Simulation summary

Calculations on Bi2HfWO8 [C2] with DFT-r2SCAN yield a formation energy of -2.17 eV per atom.
Calculations on MgGeO3 [R3c] with DFT-r2SCAN yield a net magnetic moment of 0.00 μB per atom.
Calculations on Ba2P7Cl [P21/m] with r2SCAN+rVV10 yield a net magnetic moment of 0.00 μB per atom.
Calculations on SrSnGeSe3S [Cc] with r2SCAN+rVV10 yield a calculated least direct gap of 1.69 eV.
Calculations on AlB2-type lutetium diboride with DFT-r2SCAN yield a bulk modulus of 183 GPa.
With PBEsol, fully quasi-harmonic, we obtain for ZrTcSi [P-62m] a mean linear thermal expansion at 300 K in the full quasi-harmonic approximation by PBEsol of 6.4 10⁻⁶/K.
Calculations on PbAlI5 [I-4] with DFT-HSE06 yield a calculated band gap of 2.68 eV.
With r2SCAN+rVV10, we obtain for Ag2BeGeTe4 [I-4] a net magnetic moment of 0.00 μB per atom.
Calculations on Rb8Ag2PbBi5 [P1] with r2SCAN+rVV10 yield a calculated band gap of 0.00 eV.
With DFT-PBE, we obtain for KZnAl3Ge [Cmcm] a calculated band gap of 0.00 eV.
With DFT-HSE06, we obtain for Ba2Ge5Si3O18 [P-6] a calculated least direct gap of 5.59 eV and a calculated band gap with spin-orbit coupling of 5.39 eV.
Calculations on TiAl4C4 [I4/m] with DFT-r2SCAN yield a net magnetic moment of 0.00 μB per atom.
With r2SCAN+rVV10, we obtain for NaLiTe [F-43m] a density of 3.16 g/cm³, an energy above competing phases of 70 meV/atom and a cohesive energy of 2.85 eV/atom.
Calculations on KB5C [P4mm] with DFT-r2SCAN yield a density of 2.49 g/cm³, an energy above competing phases of -58 meV/atom and a cohesive energy of 5.83 eV/atom.
With r2SCAN+rVV10, we obtain for NaLi3I4 [Pmn21] a net magnetic moment of 0.00 μB per atom.
With DFT-r2SCAN, we obtain for Ga2GeO5 [C2/c] a hole mass in the heaviest direction of 5.15 mₑ, a holes' distance to the next band at their edge of 0.36 eV, an electrons' least distance to the next band, among the states near their edge of 3.17 eV and a holes' least distance to the next band, among the states near their edge of 0.00 eV.
With DFT-HSE06, we obtain for CsCdP [Cmcm] a calculated band gap of 1.24 eV.
With r2SCAN+rVV10, we obtain for magnesium thiocyanate (Mg(SCN)2) [C2/m] a density of 1.91 g/cm³, an energy above competing phases of 197 meV/atom and a cohesive energy of 5.02 eV/atom.
Calculations on sodium zirconate (Na2ZrO3) [C2/c] with r2SCAN+rVV10 yield a volume of 12.3 Å³ per atom.
With r2SCAN+rVV10, we obtain for Cs2NiSb2 [Cmmm] (remark: the magnetic order is undecided) a net magnetic moment of 0.00 μB per atom.
Calculations on γ′-TiCo3 with DFT-PBE yield a density of 7.96 g/cm³, an energy above competing phases of -23 meV/atom, a cohesive energy of 5.35 eV/atom and a states at Fermi level of 1.09 per eV per atom.
With DFT-r2SCAN, we obtain for MgPdGa [Pnma] a resistivity at 300 K of a square wire 8 nm wide in r2SCAN of 17.5 μΩ cm.
Calculations on barium perrhenate (BaRe2O8) [I-4] with HSE06, on the structure from r2SCAN, of the electrons alone, at long wavelengths yield a refractive index in HSE06 of 1.637 and a birefringence in HSE06 of 0.032.
Calculations on Li2RhAl [F-43m] with phonons alone in r2SCAN, at 300 K yield a mean free path of electrons at 300 K in r2SCAN of 13.3 nm.
Calculations on HgZrV2O8 [I-4m2] (temperature: 300) with Boltzmann equation in PET-OMat (on a structure that the potential relaxed and DFT didn't) yield a free path beyond which half of the heat is carried at 300 K by the Boltzmann equation in a learned potential of 7.8 nm.
Calculations on strontium hydroxide (Sr(OH)2) [P-3m1] with DFT-HSE06 yield a calculated band gap of 5.57 eV.
Calculations on SrGa7 [P4/mmm] with DFT-r2SCAN yield an energy above competing phases of 11 meV/atom and a states at Fermi level of 0.24 per eV per atom.
Calculations on PdSb3As3P [Pm-3m] with DFT (LDA) yield a density of 7.24 g/cm³ and a states at Fermi level of 0.50 per eV per atom.
Calculations on SrAlSiH [P3m1] with DD-r2SCANH with spin-orbit coupling yield a calculated band gap of 1.22 eV. In the lab, it shows a band gap of 0.63 eV (powder, optical absorption).
With r2SCAN, of the electrons alone, at long wavelengths, we obtain for KAlTe2 [C2/c] a birefringence of 0.139 and a refractive index of 2.223.
With DFT-PBE, we obtain for Zr2B2S [P63/mmc] a density of 5.97 g/cm³, an energy above competing phases of 21 meV/atom, a cohesive energy of 6.85 eV/atom and a states at Fermi level of 0.13 per eV per atom.
Calculations on orthorhombic perovskite lead zirconate [Pbam] with DD-r2SCANH with spin-orbit coupling yield an excess of the least direct gap over the band gap by DD-r2SCANH of 0.00 eV.